compound & space group & case & method & cell volume per atom [Å^3/atom] & measured \\
\hline
MoTeSe & No. 160 & +3% biaxial strain parallel to (0001) & MACE-MPA-0+D3(BJ) (machine-learned potential) & 22.9 & - \\
Zn$_{3}$Bi$_{2}$S$_{2}$Cl$_{8}$ & No. 12 & - & PBE+D3(BJ) & 23.8 & - \\
Al$_{3}$V$_{2}$As$_{3}$ & No. 155 & - & PET-OMat-S (machine-learned potential) & 15.9 & - \\
HfWMo2N4 & P2/m, #10 & at a pressure of 6 GPa & revPBE & 10.5 & - \\
SnSi$_{2}$ & No. 12 & uniaxial strain ε = +2% along [001] & GFN1-xTB (tight binding) & 23.8 & - \\
TiPtSi & No. 62 & +0.8% biaxial strain parallel to (001) & r²SCAN & 14.9 & - \\
VMo$_{2}$GeSi$_{5}$ & No. 107 & - & PW91 & 13.7 & - \\
MnP-type NiSi & No. 62 & -0.8% biaxial strain parallel to (001) & PBEsol & 11.8 & unstrained NiSi (Pnma): volume = 12.15 Å³/atom (diffraction) \\
AuSbV$_{2}$O$_{7}$ & No. 5 & - & PET-MAD-S 1.6+D3(BJ) (machine-learned potential) & 14.3 & - \\
hexagonal close-packed Zn & - & - & revPBE & 14.2 & volume = 15.21 Å³/atom (diffraction) \\
Mg14AlSb & P-6m2 & -3.6% biaxial strain in the (10-10) plane & PBE & 21.6 & - \\
Mo2Ni & Fm-3m & - & PBEsol & 15.3 & - \\
TaV$_{3}$Si$_{3}$Ge & No. 25 & - & PBEsol & 13.8 & - \\
YbMn$_{2}$SbBi & No. 156 & - & MACE-MPA-0 (machine-learned potential) & 26.3 & - \\
La$_{2}$NBr$_{3}$ & No. 72 & under 3 GPa pressure & r²SCAN & 26.0 & - \\
BaGa$_{2}$H$_{2}$ & No. 164 & - & PET-OMat-S (machine-learned potential) & 17.9 & volume = 17.40 Å³/atom (diffraction) \\
SrZrO$_{3}$ & No. 74 & - & PBE & 14.1 & SrZrO3 (Pnma): volume = 13.79 Å³/atom (diffraction) \\
GeSb$_{2}$Se$_{2}$Te$_{2}$ & No. 166 & under 1 GPa pressure & PBE & 27.4 & - \\
IrPt & No. 166 & +1.5% biaxial strain parallel to (10-10) & r²SCAN & 15.0 & - \\
Bi$_{5}$Sb$_{3}$ & No. 160 & uniaxial strain ε = +0.8% along [11-20] & r2SCAN+D4 & 34.3 & - \\
C & No. 227 & +3% biaxial strain parallel to (110) & AIREBO (force field) & 6.0 & unstrained C (Fd-3m): volume = 5.67 Å³/atom (313 K, diffraction) \\
ordered RuGe$_{0.125}$Si$_{0.875}$ & No. 8 & - & MACE-MPA-0 (machine-learned potential) & 14.0 & - \\
ordered HgS$_{0.8}$Se$_{0.2}$ & No. 160 & - & MACE-MPA-0 (machine-learned potential) & 27.9 & - \\
MgZn & P63/mmc & -2% biaxial strain in the (0001) plane & CHGNet 0.3.0 (machine-learned potential) & 18.0 & - \\
HfZr$_{2}$TiO$_{8}$ & No. 10 & +2% biaxial strain parallel to (001) & PET-OMat-S (machine-learned potential) & 12.6 & - \\
Mo2VReS8 (molybdenum vanadium rhenium sulfide) & Pmm2 & - & PBE+D3(BJ) & 16.6 & - \\
CoAl & No. 62 & - & r²SCAN & 11.9 & - \\
Fe$_{4}$Co$_{3}$Pt & No. 65 & uniaxial strain ε = +2% along [010] & EAM (force field) & 11.5 & - \\
SrVPb$_{2}$ & No. 139 & - & PBEsol & 27.9 & - \\
wurtzite GaP & - & - & PBE & 20.8 & GaP (F-43m): volume = 20.24 Å³/atom (diffraction) \\
Cd$_{2}$AlIn$_{3}$O$_{8}$ & No. 166 & +1.2% biaxial strain parallel to (0001) & PET-MAD-S 1.6 (machine-learned potential) & 13.1 & - \\
GeSiO4 & I-4 & - & PBE & 15.9 & - \\